DFT results

Q: What does HISS give for Ba2YAuO6 (space group Fm-3m)?
A: The calculated band gap E_g is 4.25 eV.

Task: estimate the BLYP+D3(BJ) result for Li₄Sr₄Bi₃Sb (space group I4mm) (under uniaxial strain of -0.75% in the [100] direction) (remark: doubtful).
Answer: directionally averaged hole effective mass (harmonic mean) 0.203 mₑ

Q: What does r²SCAN+D3(BJ) give for Bi2Te3 (space group P-3m1)?
A: The volume per atom is 35.6 Å³ per atom.
When Bi2Te3 (R-3m) is measured, the volume is 33.87 Å³/atom (diffraction).

Task: estimate the r2SCAN meta-GGA result for CuPbF₆ (space group P-31c).
Answer: volume per atom 13.6 Å³ per atom

Task: estimate the r2SCAN meta-GGA result for Ti₆NbAl₅ (space group P2/m) (under an applied pressure of 8 GPa).
Answer: longest Nb–neighbour distance in the first coordination sphere 2.931 Å and volumetric strain -5.594 %

Q: What does SevenNet-l3i5 (machine-learned potential) give for CdPt₂Al (space group P4/mmm)?
A: The arithmetic mean of the Voigt and Reuss shear moduli is 32.21 GPa, the VRH-averaged elastic modulus E is 90.97 GPa, the elastic constant C11 is 220.6 GPa, the elastic constant C12 is 137.6 GPa, the elastic constant C13 is 151.4 GPa and the elastic constant C33 is 237.2 GPa.

Task: estimate the DFT (PBEsol) result for PdNi₃ (space group C2/m) (nonmagnetic calculation).
Answer: mean Fermi speed 1.739 10⁵ m/s and E − E(FM start) 65.75 meV per Ni atom

Task: estimate the r2SCAN meta-GGA result for Cd₅MgS₃Se₃ (space group P3m1).
Answer: CBM effective mass 0.15 mₑ

Task: estimate the HLE16 result for C₄H₄N₆S₂ (space group C2/c) (under an applied pressure of 8 GPa) (remark: doubtful).
Answer: CBM effective mass 4.54 mₑ

Task: estimate the DFT (PBEsol) result for ordered Al₀.₈₇₅In₀.₁₂₅P (space group P-3m1).
Answer: volume per atom 16.5 Å³ per atom

Task: estimate the PBEsol+DMFT result for Mo₂Au (space group I4/mmm).
Answer: maximum PM-phase persistent d-shell moment 0.117 μ_B, largest instantaneous d-shell magnetic moment 1.777 μ_B and quasiparticle mass renormalization 1.121

Task: estimate the HSE06 hybrid DFT result for IrCo₆Ag₅ (space group Cmmm) (remark: doubtful: it includes the strain energy of another functional's geometry).
Answer: ΔH_f 0.12 eV atom⁻¹